{"formula": "HgSeO2F", "sg": "P-1", "xc": "r2SCAN+rVV10", "volume per atom [Å³ per atom]": 19}
{"formula": "Sn₅Li₂", "sg": "No. 127", "case": "compare: mixture", "observed": "volume = 23.56 Å³/atom (diffraction)", "xc": "LDA", "LDA equilibrium volume [Å³ per atom]": 22.23, "LDA-calculated formation enthalpy ΔH_f at 0 K [eV atom⁻¹]": -0.239}
{"formula": "FeGeO₃", "sg": "No. 2", "xc": "r2SCAN", "electron effective mass for density of states calculations [m₀]": 6.34, "m*_e along the lightest axis [m₀]": 4.06, "electron effective mass in the heaviest direction [m₀]": 15.4, "energy separation to the next conduction band at the CBM [eV]": 0.39, "DOS effective mass m_d* for holes [m₀]": 1.93, "hole effective mass in the lightest direction [m₀]": 1.69}
{"formula": "Pb₆TlS₇", "sg": "No. 148", "xc": "PBEsol", "E_form [eV atom⁻¹]": -0.5}
{"formula": "Nb₁₆Ac₂Ba₅O₄₀", "sg": "No. 6", "xc": "r2SCAN", "volumetric mass density [g cm⁻³]": 6.25, "energy above the convex hull of competing phases [meV per atom]": 40, "cohesive energy (E_coh) [eV atom⁻¹]": 6.73, "total density of states (TDOS) at E_F [per eV per atom]": 0.16}
{"formula": "hexagonal OsB₂", "xc": "HSE06+D3", "total magnetic moment per atom [μ_B/atom]": 0.0}
{"formula": "Sn₂InY", "sg": "No. 123", "xc": "r2SCAN", "ρ_el-ph (T = 300 K, lowest-resistivity direction) [uOhm cm]": 14.85, "resistivity anisotropy ρ_max/ρ_min": 1.05, "ρ_ph(77 K) from Ziman's formula with r2SCAN [uOhm cm]": 3.22, "temperature coefficient of resistivity (TCR) due to electron-phonon scattering at 300 K, calculated with r2SCAN [% per K]": 0.343, "τ_Drude (300 K, r2SCAN) [fs]": 6.5, "r2SCAN plasma frequency [eV]": 7.06}
{"formula": "PbNaF₃", "sg": "No. 161", "xc": "at 0 K, r2SCAN", "largest linear electro-optic coefficient at constant strain [pm/V]": 9.83, "max. n³r^S/ε (ε parallel to the field) [pm/V]": 3.15, "clamped Pockels figure of merit n³r maximised over direction [pm/V]": 43.9}
{"formula": "MoLiKO₄", "sg": "No. 9", "xc": "r2SCAN", "volumetric mass density [g cm⁻³]": 2.95, "energy above the convex hull of competing phases [meV per atom]": -1, "cohesive energy (E_coh) [eV atom⁻¹]": 5.08}
{"formula": "RuSc₃C₄", "sg": "No. 71", "observed": "volume = 11.51 Å³/atom (293 K, diffraction)", "xc": "r2SCAN", "volume per atom [Å³ per atom]": 12}
{"formula": "GeWO₄", "sg": "No. 9", "case": "start: r²SCAN", "xc": "G₀W₀@r2SCAN", "lowest direct r2SCAN+G0W0 bandgap [eV]": 2.36, "direct QP gap minus fundamental QP gap (G_0W_0 from r2SCAN) [eV]": 0.05}
{"formula": "PbSrSb₂", "sg": "No. 123", "case": "wavelength: 532, thickness: 10", "xc": "PBEsol", "plasma energy (minimum over polarisation directions) [eV]": 4.20, "reflectivity R(λ = 532 nm) [%]": 76, "localized surface plasmon resonance quality factor −ε_1/ε_2 at 532 nm": 1.34, "L* colour parameter": 90, "color coordinate a*": -3, "b* (yellowness/blueness)": 6}
{"formula": "CaWO4", "sg": "I41/amd", "observed": "CaWO4 (I41/a): density = 6.06 g/cm³ (phosphor)", "xc": "r2SCAN+rVV10", "volumetric mass density [g cm⁻³]": 5.37, "energy above the convex hull of competing phases [meV per atom]": 73, "cohesive energy (E_coh) [eV atom⁻¹]": 6.51}
{"formula": "K₂TeS₂", "sg": "No. 44", "xc": "r2SCAN", "volume per atom [Å³ per atom]": 30}
{"formula": "Na5YW4O16", "sg": "I41/a", "case": "temperature: 300", "xc": "Boltzmann equation in r2SCAN", "r2SCAN Boltzmann-transport lattice thermal conductivity anisotropy (highest/lowest direction) at 300 K": 1.18, "mean fractional phonon linewidth ⟨Γ/ω⟩ at T = 300 K from r²SCAN [%]": 4.2, "off-diagonal share of κ_lat at 300 K with the r2SCAN meta-GGA [%]": 47}
{"formula": "Ca₂N", "sg": "No. 166", "xc": "PBEsol", "total magnetic moment per atom [μ_B/atom]": 0.0}
{"formula": "alpha-NbO₅P", "xc": "r2SCAN+rVV10", "calculated Kane energy parameter of the lowest vertical band-to-band transition [eV]": 0.07}
{"formula": "Pt₃Li₂", "sg": "No. 166", "xc": "r2SCAN", "total magnetic moment per atom [μ_B/atom]": 0.0}
{"formula": "In₃CdSb₄", "sg": "No. 215", "xc": "PBEsol", "E_form [eV atom⁻¹]": 0.0}
{"formula": "LuSI", "sg": "Pmmn", "xc": "HSE06+D3", "E_form [eV atom⁻¹]": -2.0}
{"formula": "TiBeO₃", "sg": "No. 167", "xc": "HSE06", "E_form [eV atom⁻¹]": -2.9}
{"formula": "ZnBa", "sg": "No. 221", "xc": "r2SCAN, for the best-conducting or the mean polarisation", "lowest plasmon resonance energy (max-conductivity or avg. polarization) [eV]": 3.50}
{"formula": "ordered GeSe₀.₅S₀.₅", "sg": "No. 160", "xc": "optB86b-vdW", "volume per atom [Å³ per atom]": 22}
{"formula": "Ba2B6O9(OH)4", "sg": "P21", "xc": "r2SCAN", "total magnetic moment per atom [μ_B/atom]": 0.0}
{"formula": "BiAg₆O₈", "sg": "No. 225", "xc": "r2SCAN", "volumetric mass density [g cm⁻³]": 6.45, "energy above the convex hull of competing phases [meV per atom]": 25, "cohesive energy (E_coh) [eV atom⁻¹]": 3.13, "total density of states (TDOS) at E_F [per eV per atom]": 0.58}
{"formula": "PdMgTe", "sg": "No. 216", "xc": "r2SCAN", "volumetric mass density [g cm⁻³]": 6.67, "energy above the convex hull of competing phases [meV per atom]": 38, "cohesive energy (E_coh) [eV atom⁻¹]": 3.44, "total density of states (TDOS) at E_F [per eV per atom]": 0.03}
{"formula": "Au₂Ca₂Ba₃Te₂", "sg": "No. 166", "xc": "r2SCAN+rVV10", "plasma energy (minimum over polarisation directions) [eV]": 0.98, "α_sol (flat surface) [%]": 58}
{"formula": "LiMg2Pd2Sb2", "sg": "P-4m2", "xc": "r2SCAN", "total magnetic moment per atom [μ_B/atom]": 0.0}
{"formula": "Ca2Al3SiH2", "sg": "P3m1", "xc": "a learned potential, which relaxed it where DFT didn't", "volume after relaxation with a machine-learning potential only [Å³ per atom]": 17.64, "E_form (relaxed and evaluated with an ML potential) [eV atom⁻¹]": -0.247, "MLIP E_hull (MLIP-relaxed structure) [meV per atom]": 156}
{"formula": "CoSrSi₃", "sg": "No. 107", "case": "compare: mixture", "xc": "PBE", "DFT-PBE atomic volume [Å³ per atom]": 17.02, "PBE formation energy [eV atom⁻¹]": -0.412}
{"formula": "Ce2Rh3Ga", "sg": "R-3m", "xc": "r2SCAN", "volumetric mass density [g cm⁻³]": 10.10, "energy above the convex hull of competing phases [meV per atom]": -37, "cohesive energy (E_coh) [eV atom⁻¹]": 5.40, "total density of states (TDOS) at E_F [per eV per atom]": 0.88}
{"formula": "BaGe₃", "sg": "No. 139", "xc": "r2SCAN, for the best-conducting or the mean polarisation", "lowest plasmon resonance energy (max-conductivity or avg. polarization) [eV]": 12.53}